DFT results

1. monoclinic Cs<sub>3</sub>Bi<sub>2</sub> [C2/c]: r2SCAN meta-GGA a-axis length 10.15 Å, b-axis length 10.54 Å, lattice parameter c 10.27 Å, ∠(a, c) of the conventional cell 105.3 degrees [measured: a = 10.078, b = 10.321, c = 10.145 Å (on the paper's own axes)]
2. Cd2SiO4 [Fddd], (001) surface, 8.9 Å film: MS-B86bl EA 4.92 eV
3. cubic Cs<sub>2</sub>CaMnF<sub>6</sub> [Fm-3m], Cl dopant on a F site, 1 out of 18: DFT-LDA (remark: doubtful: it includes the strain energy of another functional's geometry) substitutional energy 2.57 eV
4. orthorhombic Sr<sub>2</sub>Bi<sub>2</sub>O<sub>5</sub> [Pnma]: r2SCAN+rVV10 computed largest eigenvalue gap in the neighborhood of the Fermi level 2.622 eV, computed HOMO-LUMO gap 2.622 eV
5. Cd2Zn3O5 [R-3m], Mg substituting for Zn (site 1 of 2), 1 in 12: revPBE0 computed largest eigenvalue gap in the neighborhood of the Fermi level 2.459 eV, computed HOMO-LUMO gap 2.459 eV [measured: Cd0.4Zn0.6O (alloy, wurtzite, P63mc): optical gap 2.95 eV (direct, electrodeposited polycrystalline film, optical transmission)]
6. Ti<sub>3</sub>V<sub>2</sub>C<sub>5</sub>, (010)-cut slab, ca. 8 Å thick, outermost titanium exchanged for chromium: GGA-PBEsol average nearest-neighbor distance 1.959 Å, thickness d from the bottommost to the topmost atom 6.310 Å, nearest-neighbour separation between a substitutional atom and the host film 1.849 Å
7. tetragonal Rb<sub>2</sub>AgAuH<sub>6</sub> [I4/mmm], Ge dopant on an Au site, 1 out of 4: r2SCAN meta-GGA a-axis length 5.876 Å, lattice parameter c 9.087 Å, doped-site bond distance d<sub>avg</sub>, averaged over the 4 nearest neighbours 1.642 Å, volume change per atom -2.804 %
8. rhombohedral Pt<sub>2</sub>Cu<sub>3</sub>Al<sub>2</sub> [R3m]: r2SCAN meta-GGA a-axis length 2.764 Å, lattice parameter c 43.36 Å
9. Cu3Ag3Sn2Sb2 [Pm]: GGA-PBEsol volume per atom 18.9 Å3/atom
10. orthorhombic Cs<sub>2</sub>MgBrCl<sub>3</sub> [Immm]: HSE06 hybrid DFT bulk elastic modulus 17 GPa
11. orthorhombic Ti<sub>3</sub>Mo<sub>13</sub> [Amm2], neutral missing Mo atom (site 4 of 7), supercell of 32 atoms: MS1 electronic density of states near the Fermi level (within about 0.4 eV) 0.748 states/eV per atom
12. Ba2AuN [R3m]: r2SCAN+D4 E<sub>form</sub> -0.69 eV/atom
13. L-Mg<sub>2</sub>NF(001) surface, 7.5-Å-thick slab: MS-B86bl ionization potential 3.85 eV
14. orthorhombic CoPSe(001) surface [Pbca], 5.5-Å-thick slab: GGA-PBEsol vacuum work function 4.91 eV
15. cubic TiCr<sub>2</sub>Mn [F-43m], Sn dopant on a Cr site (next to 4 Cr and 4 Ti), 1 out of 16: AM05 electronic density of states near the Fermi level (within about 0.4 eV) 0.801 states/eV per atom
16. trigonal Hf<sub>2</sub>ZrTiN<sub>4</sub> [P3m1]: PET-OMAD-S (machine-learned potential) E<sub>form</sub> -1.88 eV/atom
17. tetragonal Mg<sub>5</sub>IrPt<sub>4</sub> [P4/mmm], neutral Mg-on-Pt antisite defect (next to 8 Mg and 6 Pt), 40-site supercell, all Δμ = 0 relative to the elemental phases: optB88-vdW (remark: doubtful: it includes the strain energy of another functional's geometry) defect formation enthalpy ΔH<sub>f</sub> 1.85 eV
18. rhombohedral Mg<sub>4</sub>Ag<sub>3</sub>Sn [R-3m]: MACE-MPA-0 (machine-learned potential) volume per atom 19.7 Å3/atom
19. TaRu3B [Pm-3m], neutral Ru interstitial, 40-atom cell, from the pure elements: GGA-PBEsol defect formation enthalpy ΔH<sub>f</sub> 4.20 eV
20. monoclinic CsHF [C2/m], neutral missing Cs atom, supercell of 24 atoms: GGA-PBEsol average outward relaxation of the first-neighbor shell around the defect 0.393 Å, largest displacement of a host atom 1.139 Å
21. Ti [P6/mmm], Ga substituting for Ti (11-fold site), 1 in 36: HSE06 hybrid DFT electronic density of states near the Fermi level (within about 0.4 eV) 0.623 states/eV per atom
22. tetragonal CaCu<sub>4</sub>Si<sub>3</sub> [P4/mmm], neutral missing Ca atom, supercell of 32 atoms: r2SCAN+D3(BJ) electronic density of states near the Fermi level (within about 0.4 eV) 0.377 states/eV per atom
23. monoclinic Ni<sub>2</sub>Cu<sub>4</sub>SnSb<sub>7</sub> [Pm]: GGA-PBEsol crystal density 8.036 g/cc, average nearest-neighbor distance 2.591 Å, a-axis length 7.273 Å, b-axis length 4.195 Å, lattice parameter c 9.422 Å, ∠(a, c) of the conventional cell 105.2 degrees
24. Y2IrNiAl [Imm2], neutral vacant yttrium site (Va_Y), 30-atom simulation cell: HSE06 hybrid DFT electronic density of states near the Fermi level (within about 0.4 eV) 0.502 states/eV per atom
25. hexagonal FeCN<sub>2</sub>(11-20) surface [P6<sub>3</sub>/mmc], 7.6-Å-thick slab: PBEsol+DMFT (remark: not the ground state) largest persistent d-electron local moment in the paramagnet 3.706 Bohr magnetons, maximum equal-time d-shell moment 3.749 Bohr magnetons
26. tetragonal BaSrRu<sub>2</sub>O<sub>6</sub>(100) surface [I-42m], 11.1-Å-thick slab: r2SCAN meta-GGA net spin moment 0.42 μ_B/atom
27. orthorhombic V<sub>3</sub>CrMn(001) surface [Cmcm], 4.0-Å-thick slab: DFT-LDA electronic density of states near the Fermi level (within about 0.2 eV) 1.529 states/eV per atom
28. orthorhombic HfPdAu<sub>2</sub>(001) surface [Pmmn], 20.0-Å-thick slab: r2SCAN meta-GGA vacuum work function 4.56 eV
29. hexagonal Ag<sub>2</sub>V<sub>3</sub>S<sub>6</sub>Te [P-62m], N dopant on a S site (4-fold site), dopant: N, 16.7%: r2SCAN meta-GGA electronic density of states near the Fermi level (within about 0.4 eV) 0.491 states/eV per atom
30. tetragonal Mg<sub>2</sub>HgZnS<sub>4</sub>(100) surface [I-42m], 8.5-Å-thick slab: r2SCAN meta-GGA computed E<sub>g</sub> 1.80 eV
31. tetragonal BaCaZn [P4/mmm]: SOGGA (remark: doubtful: it includes the strain energy of another functional's geometry) E<sub>form</sub> -0.07 eV/atom
32. hexagonal NiSn<sub>3</sub>(10-10) surface [P6<sub>3</sub>/m], 12.2-Å-thick slab: r2SCAN meta-GGA vacuum work function 4.30 eV